Formula  Space group  Case  Method  Result  observed
Cu2CdTiS2Se2  Fmm2  -  DFT (r2SCAN)  density 4.894 g/cm3; average distance from each atom to its closest neighbor 2.352 Å; a 7.955 Å; cell length b 7.966 Å; c 10.91 Å; average distance from the Ti site to its 4 nearest neighbors 2.354 Å  -
ordered InAs0.75Sb0.25  Pmm2  -  rVV10  volume per atom 31.8 Å³/atom  -
NaInRuH6  P312  -  DFT-PBEsol  c13 11.82 GPa; c33 39.60 GPa; c44 6.63 GPa; isotropic Poisson ratio (VRH) 0.327; polycrystalline longitudinal sound velocity 3.974 km/s; shear sound speed (polycrystalline) 2.017 km/s  -
Cu3AsS4  P-43m  -  DFT (LDA)  minimum optical phonon frequency ω_min at the Γ point (imaginary modes negative) 79.46 1/cm  -
Ru2Al3  I4/mmm  under biaxial strain of -3% in the (110) plane  hybrid DFT (HSE06)  electronic DOS in a window of about ±0.2 eV centered on the Fermi energy 0.176 states/eV per atom; strain energy 33.58 meV/atom; mean in-plane normal stress in the tension-positive convention -14.38 GPa  -
TaZr3Ga2  Fmm2  -  MACE-MPA-0 (machine-learned potential)  volume per atom 19.3 Å³/atom  -
M'-type lutetium tantalate  -  under biaxial strain of +2.4% in the (100) plane  DFT (r2SCAN)  a 4.983 Å; cell length b 5.557 Å; c 5.359 Å; density 9.442 g/cm3; average distance from each atom to its closest neighbor 1.975 Å; minimum distance from Ta to its nearest neighbors 1.876 Å  LuTaO4 (M'-type fergusonite, P2/a, P2/c): a = 5.237, b = 5.424, c = 5.058 Å (ceramic, P2/a setting, powder XRD, on the paper's own axes); unstrained LuTaO4 (phase not stated): density 9.75 g/cm³
ordered In0.25Al0.75As0.75P0.25  P3m1  -  GFN1-xTB (tight binding)  volume per atom 22.7 Å³/atom  -